Simulation summary

NiNb2S5 [Cmcm]; PBE+D3(BJ); mean atomic volume 19 Å³ per atom
ordered In0.25Ga0.75As [Cm, No. 8]; SevenNet-l3i5+D3(BJ) (machine-learned potential); mean atomic volume 24 Å³ per atom
intermetallic AuInSn2 [P4/mmm, No. 123]; DFT-PBEsol; mean atomic volume 23 Å³ per atom
AgAl [P2/m]; DFT-PBE; mean atomic volume 17 Å³ per atom [measured: AgAl (R-3m): volume = 17.18 Å³/atom (diffraction)]
PtNiGeSi [Pmn2_1, No. 31]; DFT-PBEsol; mean atomic volume 14 Å³ per atom
Ni [Fm-3m]; CHGNet 0.3.0 (machine-learned potential); mean atomic volume 11 Å³ per atom [measured: volume = 10.94 Å³/atom (293 K, diffraction)]
BN [P-6m2]; rev-vdW-DF2; mean atomic volume 9 Å³ per atom [measured: BN (F-43m): volume = 5.91 Å³/atom (diffraction)]
W3S4Se2 [Cm, No. 8]; MACE-MPA-0+D3(BJ) (machine-learned potential); mean atomic volume 19 Å³ per atom
TiMoN2 [P-3m1]; SevenNet-l3i5 (machine-learned potential); mean atomic volume 10 Å³ per atom
ordered K0.75Na0.25Ta0.5Nb0.5O3 [P-4m2, No. 115]; SevenNet-l3i5+D3(BJ) (machine-learned potential); mean atomic volume 13 Å³ per atom
SiC2O6 [C222]; DFT-PBEsol; mean atomic volume 10 Å³ per atom
MgCd2TeS2 [Cc, No. 9]; DFT-r2SCAN; mean atomic volume 27 Å³ per atom
ScGa2AlN4 [Cm]; DFT-PBE; mean atomic volume 10 Å³ per atom
ordered BaHf0.25Ti0.25Zr0.5O3 [I4/mmm, No. 139]; DFT-r2SCAN; mean atomic volume 14 Å³ per atom
ordered AlP0.5As0.5 [P3m1, No. 156]; DFT-PBE; mean atomic volume 22 Å³ per atom
tin(IV) oxide [P6_222, No. 180]; SevenNet-l3i5 (machine-learned potential); mean atomic volume 24 Å³ per atom [measured: SnO2 (P42/mnm): volume = 11.91 Å³/atom (diffraction)]
diphosphorus trisulfide [P-1, No. 2]; PET-MAD-S 1.6+D3(BJ) (machine-learned potential); mean atomic volume 23 Å³ per atom
magnesium aluminium oxide spinel; LDA+U; mean atomic volume 9 Å³ per atom [measured: volume = 9.42 Å³/atom (diffraction)]
ordered Sn0.0625Si0.4375Ge0.5 [F-43m, No. 216]; DFT-PBE; mean atomic volume 23 Å³ per atom
TiBiSc2O6 (titanium bismuth scandium oxide) [R3, No. 146]; SevenNet-l3i5 (machine-learned potential); mean atomic volume 13 Å³ per atom
Ti2FeCoO6 (titanium iron cobalt oxide) [R3, No. 146]; DFT-PBE; mean atomic volume 10 Å³ per atom
intermetallic Nb2W3Mo2 [C2/m, No. 12]; PET-OMat-S (machine-learned potential); mean atomic volume 17 Å³ per atom
RuOs3GeSn3 [P1, No. 1]; DFT-PBEsol; mean atomic volume 16 Å³ per atom
Au4In4SnSb3 (gold indium tin antimonide) [Amm2, No. 38]; MACE-MPA-0 (machine-learned potential); mean atomic volume 26 Å³ per atom
tetragonal lead(II) titanate [P4mm, No. 99]; LDA+U (remark: doubtful: it relaxed to a cell whose proportions differ from the given one's by over 8%); mean atomic volume 12 Å³ per atom [measured: volume = 12.63 Å³/atom (diffraction)]
ordered Na0.5Li0.5Ta0.5Nb0.5O3 [R3, No. 146]; MACE-MPA-0 (machine-learned potential); mean atomic volume 13 Å³ per atom
Y3ErNi4Sb4 (yttrium erbium nickel antimonide) [P-43m, No. 215]; DFT-PBEsol; mean atomic volume 21 Å³ per atom
ZrO2 [P42/nmc]; MACE-MPA-0+D3(BJ) (machine-learned potential); mean atomic volume 12 Å³ per atom [measured: volume = 11.13 Å³/atom (diffraction)]
ordered Ge1.5Sn1.5N4 [R-3m, No. 166]; DFT-r2SCAN; mean atomic volume 12 Å³ per atom
V2MoO8 [P2]; PET-OMat-S (machine-learned potential); mean atomic volume 14 Å³ per atom [measured: V2MoO8 (Cmm2): volume = 13.18 Å³/atom (diffraction)]
AlB2-type LuB2 [P6/mmm]; MACE-MPA-0 (machine-learned potential); mean atomic volume 11 Å³ per atom [measured: volume = 11.26 Å³/atom (diffraction)]
ordered AlSb0.6P0.2As0.2 [P1, No. 1]; DFT-PBE; mean atomic volume 27 Å³ per atom